DFT results

According to MACE-MPA-0 (machine-learned potential), B₂PN (space group #115) (remark: doubtful: it relaxed to a cell whose proportions differ from the given one's by over 8%) has a Voigt–Reuss–Hill shear modulus of 89.44 GPa, a Young's modulus E in the Hill approximation of 227.6 GPa, an elastic constant C11 of 241.8 GPa, an elastic constant C12 of 58.35 GPa, an elastic constant C13 of 177.4 GPa and an elastic constant C33 of 376.5 GPa. At the PBEsol level, Rb₂PdF₂IBr (space group #6) shows a Voigt–Reuss–Hill shear modulus of 5.22 GPa, a Young's modulus E in the Hill approximation of 13.82 GPa, a Γ-point frequency of the computational cell's topmost phonon branch of 411.9 cm⁻¹, a mixing enthalpy with respect to Pmm2 Rb₂PdF₂Br₂ and Pmm2 Rb₂PdF₂I₂ of -1.342 meV atom⁻¹, a ν (Hill average) of 0.325 and a polycrystalline P-wave velocity of 2.139 km/s. According to Stillinger-Weber (force field), Hg3S2Se (space group Pmn21) has a Voigt–Reuss–Hill shear modulus of 22.22 GPa, a Young's modulus E in the Hill approximation of 59.58 GPa, a ν (Hill average) of 0.341, a polycrystalline P-wave velocity of 3.411 km/s, an isotropic aggregate V_S of 1.677 km/s and a Debye temperature from elastic wave velocities of 189.0 K. At the PET-OMAD-S (machine-learned potential) level, ordered Mg₀.₂₅Hg₀.₇₅S₀.₇₅Se₀.₂₅ (space group #160) shows a Voigt–Reuss–Hill shear modulus of 14.95 GPa, a Young's modulus E in the Hill approximation of 41.12 GPa, an elastic constant C11 of 79.87 GPa, an elastic constant C12 of 44.99 GPa, an elastic constant C13 of 39.18 GPa and an elastic constant C33 of 86.22 GPa. According to PBEsol, MgYAuGa (space group #216) has a Voigt–Reuss–Hill shear modulus of 29.27 GPa, a Young's modulus E in the Hill approximation of 78.41 GPa, an elastic constant C11 of 105.3 GPa, an elastic constant C12 of 69.36 GPa, an elastic constant C44 of 40.56 GPa and a ν (Hill average) of 0.339. According to rVV10, ordered Hf₀.₅Ti₀.₅Se₁.₂₅S₀.₇₅ (space group #1) has a Voigt–Reuss–Hill shear modulus of 23.00 GPa, a Young's modulus E in the Hill approximation of 57.15 GPa, a Γ-point frequency of the computational cell's topmost phonon branch of 309.9 cm⁻¹, a mixing enthalpy with respect to C2/c HfTiS₄ and C2/c HfTiSe₄ of 3.273 meV atom⁻¹ and a ν (Hill average) of 0.242. According to MACE-MPA-0 (machine-learned potential), ordered TaW₀.₅Mo₀.₅P₂ (space group #25) has a Voigt–Reuss–Hill shear modulus of 128.8 GPa, a Young's modulus E in the Hill approximation of 323.1 GPa, a ν (Hill average) of 0.255, a polycrystalline P-wave velocity of 6.026 km/s, an isotropic aggregate V_S of 3.458 km/s and a Debye temperature from elastic wave velocities of 466.2 K. According to Stillinger-Weber (force field), Cd₃HgZn₂TeSe₅ (space group #8) has a Voigt–Reuss–Hill shear modulus of 28.31 GPa, a Young's modulus E in the Hill approximation of 72.96 GPa, a Γ-point frequency of the computational cell's topmost phonon branch of 303.4 cm⁻¹, a mixing enthalpy with respect to Cm Cd₃HgZn₂Te₆ and Cm Cd₃HgZn₂Se₆ of 0.209 meV atom⁻¹, a ν (Hill average) of 0.288 and a polycrystalline P-wave velocity of 3.953 km/s. At the SevenNet-0 (machine-learned potential) level, W₃Ir (space group #223) shows a Voigt–Reuss–Hill shear modulus of 78.40 GPa, a Young's modulus E in the Hill approximation of 218.5 GPa, an elastic constant C11 of 560.0 GPa, an elastic constant C12 of 232.9 GPa, an elastic constant C44 of 45.55 GPa and a ν (Hill average) of 0.394. According to SevenNet-l3i5 (machine-learned potential), BaSrAgAuO₄ (space group #2) has a Voigt–Reuss–Hill shear modulus of 25.96 GPa, a Young's modulus E in the Hill approximation of 69.33 GPa, a Γ-point frequency of the computational cell's topmost phonon branch of 528.2 cm⁻¹, a mixing enthalpy with respect to C2/m Sr₂AgAuO₄ and C2/m Ba₂AgAuO₄ of 3.321 meV atom⁻¹, a ν (Hill average) of 0.335 and a polycrystalline P-wave velocity of 3.863 km/s. According to PBEsol, Pb₂TiSe₂S₂ (space group #42) has a Voigt–Reuss–Hill shear modulus of 12.83 GPa, a Young's modulus E in the Hill approximation of 34.01 GPa, a ν (Hill average) of 0.325, a polycrystalline P-wave velocity of 2.990 km/s and an isotropic aggregate V_S of 1.522 km/s. According to MACE-MPA-0 (machine-learned potential), PdAu₇ (space group #225) has a Voigt–Reuss–Hill shear modulus of 26.19 GPa, a Young's modulus E in the Hill approximation of 73.95 GPa, an elastic constant C11 of 161.3 GPa, an elastic constant C12 of 129.2 GPa, an elastic constant C44 of 36.35 GPa and a ν (Hill average) of 0.412. According to SevenNet-0 (machine-learned potential), Sr₃Sc₄O₉ (space group #166) has a Voigt–Reuss–Hill shear modulus of 59.41 GPa, a Young's modulus E in the Hill approximation of 153.2 GPa, an elastic constant C11 of 212.8 GPa, an elastic constant C12 of 74.85 GPa, an elastic constant C13 of 61.62 GPa and an elastic constant C33 of 273.2 GPa. At the r²SCAN level, GdGa3O6 (space group R3) shows a Voigt–Reuss–Hill shear modulus of 73.97 GPa, a Young's modulus E in the Hill approximation of 195.8 GPa, a Γ-point frequency of the computational cell's topmost phonon branch of 694.9 cm⁻¹, a max. atomic spin moment m_s of 6.898 μB, a mixing enthalpy with respect to R3̄c Ga₂O₃ and R3̄c Gd₂O₃ of 50.56 meV atom⁻¹ and a ν (Hill average) of 0.324. At the r²SCAN level, zircon-type LuPO₄ (space group #141) shows a Voigt–Reuss–Hill shear modulus of 78.88 GPa, a Young's modulus E in the Hill approximation of 203.9 GPa, an elastic constant C11 of 310.3 GPa, an elastic constant C12 of 32.63 GPa, an elastic constant C13 of 106.5 GPa and an elastic constant C33 of 401.6 GPa. In experiments on it, the shear modulus is 73.3 GPa (Hill average of elastic constants measured by Brillouin scattering), the Young's modulus is 192.1 GPa (Hill average of elastic constants measured by Brillouin scattering), the C11 is 320 GPa (Brillouin scattering), the C12 is 36 GPa (Brillouin scattering), the C13 is 115 GPa (Brillouin scattering) and the C33 is 382 GPa (Brillouin scattering). According to PET-OMat-S (machine-learned potential), Cu₂CrAlO₄ (space group #12) has a Voigt–Reuss–Hill shear modulus of 64.03 GPa, a Young's modulus E in the Hill approximation of 169.6 GPa, a Γ-point frequency of the computational cell's topmost phonon branch of 746.5 cm⁻¹, a ν (Hill average) of 0.325, a polycrystalline P-wave velocity of 6.903 km/s and an isotropic aggregate V_S of 3.517 km/s. At the MACE-MPA-0 (machine-learned potential) level, Rh4GaAlSn2 (space group Pmmm) shows a Voigt–Reuss–Hill shear modulus of 33.29 GPa, a Young's modulus E in the Hill approximation of 93.35 GPa, a ν (Hill average) of 0.402, a polycrystalline P-wave velocity of 4.510 km/s, an isotropic aggregate V_S of 1.824 km/s and a Debye temperature from elastic wave velocities of 246.8 K. At the MACE-MPA-0 (machine-learned potential) level, Hf₂TiAu₉ (space group #164) shows a Voigt–Reuss–Hill shear modulus of 21.45 GPa, a Young's modulus E in the Hill approximation of 61.11 GPa, a Γ-point frequency of the computational cell's topmost phonon branch of 143.2 cm⁻¹, a mixing enthalpy with respect to Pm3̄m TiAu₃ and Pm3̄m HfAu₃ of -4.641 meV atom⁻¹, a ν (Hill average) of 0.424 and a polycrystalline P-wave velocity of 3.156 km/s. According to MACE-MPA-0 (machine-learned potential), TiRhZn (space group #164) has a Voigt–Reuss–Hill shear modulus of 38.52 GPa, a Young's modulus E in the Hill approximation of 106.7 GPa, an elastic constant C11 of 253.8 GPa, an elastic constant C12 of 113.3 GPa, an elastic constant C13 of 107.9 GPa and an elastic constant C33 of 225.4 GPa. At the PET-MAD-S 1.6 (machine-learned potential) level, ordered PtAl₀.₇₅Ga₀.₂₅Ge (space group #215) shows a Voigt–Reuss–Hill shear modulus of 24.71 GPa, a Young's modulus E in the Hill approximation of 69.28 GPa, a Γ-point frequency of the computational cell's topmost phonon branch of 280.8 cm⁻¹, a mixing enthalpy with respect to F4̄3m PtAlGe and F4̄3m PtGaGe of 0.099 meV atom⁻¹, a ν (Hill average) of 0.402 and a polycrystalline P-wave velocity of 3.938 km/s. According to PBEsol, Fr3CsBr4F4 (space group Amm2) has a Voigt–Reuss–Hill shear modulus of 7.49 GPa, a Young's modulus E in the Hill approximation of 19.90 GPa, a ν (Hill average) of 0.328, a polycrystalline P-wave velocity of 2.349 km/s and an isotropic aggregate V_S of 1.189 km/s. According to Stillinger-Weber (force field), ordered CdS₀.₈Se₀.₂ (space group #8) has a Voigt–Reuss–Hill shear modulus of 39.25 GPa, a Young's modulus E in the Hill approximation of 96.52 GPa, a ν (Hill average) of 0.230, a polycrystalline P-wave velocity of 4.714 km/s, an isotropic aggregate V_S of 2.793 km/s and a Debye temperature from elastic wave velocities of 313.4 K. According to MACE-MPA-0+D3(BJ) (machine-learned potential), ordered AlClI₀.₅Br₁.₅ (space group #1) has a Voigt–Reuss–Hill shear modulus of 9.51 GPa, a Young's modulus E in the Hill approximation of 24.19 GPa, a Γ-point frequency of the computational cell's topmost phonon branch of 391.0 cm⁻¹, a mixing enthalpy with respect to P1 AlClBr₂ and P1 AlClI₂ of 4.946 meV atom⁻¹ and a ν (Hill average) of 0.272. At the PET-OMat-S (machine-learned potential) level, PdNi₂Ga (space group #123) shows a Voigt–Reuss–Hill shear modulus of 57.82 GPa, a Young's modulus E in the Hill approximation of 155.7 GPa, a Γ-point frequency of the computational cell's topmost phonon branch of 262.0 cm⁻¹, a ν (Hill average) of 0.346, a polycrystalline P-wave velocity of 5.063 km/s and an isotropic aggregate V_S of 2.455 km/s. At the SevenNet-l3i5 (machine-learned potential) level, ZrTiZn (space group P4/mmm) shows a Voigt–Reuss–Hill shear modulus of 32.63 GPa, a Young's modulus E in the Hill approximation of 88.44 GPa, an elastic constant C11 of 133.8 GPa, an elastic constant C12 of 87.69 GPa, an elastic constant C13 of 89.78 GPa and an elastic constant C33 of 116.2 GPa. According to PET-OMat-S (machine-learned potential), ordered Y₂Al₀.₅Ga₀.₅N₃ (space group #12) has a Voigt–Reuss–Hill shear modulus of 56.88 GPa, a Young's modulus E in the Hill approximation of 152.5 GPa, a Γ-point frequency of the computational cell's topmost phonon branch of 595.1 cm⁻¹, a ν (Hill average) of 0.340, a polycrystalline P-wave velocity of 6.431 km/s and an isotropic aggregate V_S of 3.166 km/s. At the PET-MAD-S 1.6+D3(BJ) (machine-learned potential) level, YIn2Ga2N5 (space group Imm2) shows a Voigt–Reuss–Hill shear modulus of 55.82 GPa, a Young's modulus E in the Hill approximation of 148.9 GPa, a ν (Hill average) of 0.334, a polycrystalline P-wave velocity of 6.011 km/s, an isotropic aggregate V_S of 3.001 km/s and a Debye temperature from elastic wave velocities of 414.5 K. At the PET-OMAD-S (machine-learned potential) level, MgSe₂ (space group #58) shows a Voigt–Reuss–Hill shear modulus of 20.17 GPa, a Young's modulus E in the Hill approximation of 53.46 GPa, a ν (Hill average) of 0.325, a polycrystalline P-wave velocity of 4.186 km/s, an isotropic aggregate V_S of 2.130 km/s and a Debye temperature from elastic wave velocities of 251.0 K. At the PET-OMat-S+D3(BJ) (machine-learned potential) level, H₂AlI₅ (space group #1) shows a Voigt–Reuss–Hill shear modulus of 5.88 GPa, a Young's modulus E in the Hill approximation of 14.15 GPa and a ν (Hill average) of 0.204. At the PET-MAD-S 1.6 (machine-learned potential) level, SrAg₂Se₂ (space group #164) shows a Voigt–Reuss–Hill shear modulus of 16.12 GPa, a Young's modulus E in the Hill approximation of 43.69 GPa, an elastic constant C11 of 82.91 GPa, an elastic constant C12 of 37.59 GPa, an elastic constant C13 of 35.00 GPa and an elastic constant C33 of 72.13 GPa. At the PET-OMAD-S (machine-learned potential) level, Li2PdGa (space group F-43m) shows a Voigt–Reuss–Hill shear modulus of 27.65 GPa, a Young's modulus E in the Hill approximation of 73.64 GPa, an elastic constant C11 of 87.72 GPa, an elastic constant C12 of 65.33 GPa, an elastic constant C44 of 49.82 GPa and a ν (Hill average) of 0.331. At the PET-OMat-S (machine-learned potential) level, Mg₂HgN₂ (space group #139) shows a Voigt–Reuss–Hill shear modulus of 55.89 GPa, a Young's modulus E in the Hill approximation of 142.1 GPa, an elastic constant C11 of 216.9 GPa, an elastic constant C12 of 16.46 GPa, an elastic constant C13 of 42.37 GPa and an elastic constant C33 of 317.6 GPa.